DFT results

HSE06@PBE run on zabuyelite (CLi2O3) (No. 15), (001)-oriented surface, 5.8 Å slab finished: calculated band gap = 6.66 eV [experiment: bulk CLi2O3 (C2/c): optical gap 7.5 eV (roughly, between 7.1 and 7.6 eV by the onset's assumed shape, at 295 K, by reflection electron energy loss spectroscopy)]
RPBE run on orthorhombic AgAlO2(010) surface, 10.3 Å slab (remark: doubtful: it includes the strain energy of another functional's geometry) finished: surface energy = 1.18 J/m²
DFT (LDA) run on CaH2O2 (P-3m1), sheet, 1 layer finished: electron affinity = 0.67 eV
DFT-PBE run on monoclinic AlAsGa2P2(010) surface (No. 8), 5.9 Å slab finished: electron affinity = 5.02 eV
DFT-PBE run on 6H-SZn(10-10) surface, 11.1 Å slab finished: surface energy = 0.73 J/m²
PBE0@PBE run on orthorhombic AlBN2(100) surface (No. 31), 12.7 Å slab finished: electron affinity = 1.55 eV
DFT (LDA) run on hexagonal CaCuP (No. 194), V_P^{0} defect, simulation box of 24 atoms finished: density of states within about 0.4 eV of the Fermi level = 0.331 states/eV per atom
MACE-MPA-0 (machine-learned potential) run on tistarite (O3Ti2), (0001)-oriented surface, 9.3 Å slab finished: surface energy = 1.19 J/m²
DFT-PBEsol run on alpha-LiGaO2 (R-3m), N substituting for O, 1 in 14 finished: net spin moment of the cell = 0.999 μB, largest spin moment on one atom = 0.457 μB
DFT (LDA) run on VO2, (100) film, about 11 Å thick, with Se for the outermost O finished: calculated band gap = 0.00 eV
DFT-PBE run on tetragonal Al2CuMn(110) surface (No. 123), 8.0 Å slab finished: work function = 4.59 eV
PET-OMat-S (machine-learned potential) run on NbPS (Immm), neutral Nb vacancy, 30-atom cell, from the pure elements finished: formation energy = 3.11 eV